crystal, symmetry, case, expt., functional, remark, result
GeSn4Te5, I4, "(001) biaxial strain, ε = +1%", -, r2SCAN meta-GGA, -, harmonic average of the effective mass of holes over crystal directions 0.122 m_e; energy relative to the unstrained structure 2.202 meV atom⁻¹; ⟨σ∥⟩ (tension positive) 1.171 GPa
L12 FePd3, Pm-3m, ↑↓↑↓ spin stacking of (110) planes, "FePd3 (Pm-3m): band gap = 0 eV (a metal, no gap)", MS1, -, calculated bandgap 0.00 eV
brannerite-type zinc metavanadate, -, uniaxial strain ∥ [001]: +2%, "ZnV2O6 (monoclinic ambient phase, C2/m): a = 9.265, b = 3.524, c = 6.589 Å (300 K, powder XRD, on the paper's own axes); unstrained ZnV2O6 (C2): density = 4350 kg/m³", r2SCAN meta-GGA, -, cell parameter a 9.271 Å; b-axis lattice constant 3.468 Å; crystallographic density Dx 4.347 g/cm3; mean nearest-neighbour (NN) spacing 1.745 Å; shortest O–neighbor distance in the first coordination shell 1.672 Å; distance from oxygen to the furthest atom in its first coordination sphere 1.841 Å
HgCdSTe, R3m, -1% biaxial strain in the (0001) plane, -, M08-SO, -, calculated bandgap 1.53 eV
CdMnO3, I4/mcm, -, -, r2SCAN meta-GGA, not the ground state, highest spin moment of any atom 2.801 Bohr magnetons
N6S2Sn6Te, P-31m, -, -, GGA-PBEsol, -, V/N 15.8 Å^3/atom
BaFSbTe2, P2_1/c, at the lattice parameters of BaSbSe2F, -, optB88-vdW, -, DOS near EF (about ±0.4 eV) 0.261 states/eV per atom
xenon tetrafluoride (XeF4), I4/m, -, -, rVV10, -, C13 5.89 GPa; C33 31.21 GPa; C44 5.19 GPa; ν_VRH 0.279
AlGaNb6, Pm-3, -, -, mBEEF, -, DOS near EF (about ±0.2 eV) 1.335 states/eV per atom
Fe5Hf4Nb, P4/mmm, ↑↓↑↓ spin stacking of (110) planes, -, r2SCAN meta-GGA, -, total magnetic moment per atom 0.00 μ_B/atom
YIn3N4, Pm-3m, on the lattice of ScIn3N4, -, PET-OMAD-S (machine-learned potential), -, Voigt–Reuss–Hill shear modulus 120.4 GPa; VRH-averaged elastic modulus E 305.8 GPa; C11 394.2 GPa; C12 134.4 GPa; C44 114.5 GPa; ν_VRH 0.269
CsLiTeBr4Cl2, C2, -, -, GGA-PBEsol, -, electron band mass 1.47 m_e
AgCdPS4, I-4, -, -, r2SCAN meta-GGA, -, harmonic average of the effective mass of holes over crystal directions 0.788 m_e
PtS8Sn2V, P2/m, uniaxial strain ∥ [100]: -3.6%, -, r2SCAN+rVV10, -, calculated bandgap 0.00 eV
PZr4, Pm-3m, -, -, MS2, doubtful: it includes the strain energy of another functional's geometry, ΔHf -0.33 eV per atom
bromine (Br), Immm, -, -, HSE06+D3(BJ), doubtful: it includes the strain energy of another functional's geometry, relative energy vs. the Cmce polymorph 210.8 meV atom⁻¹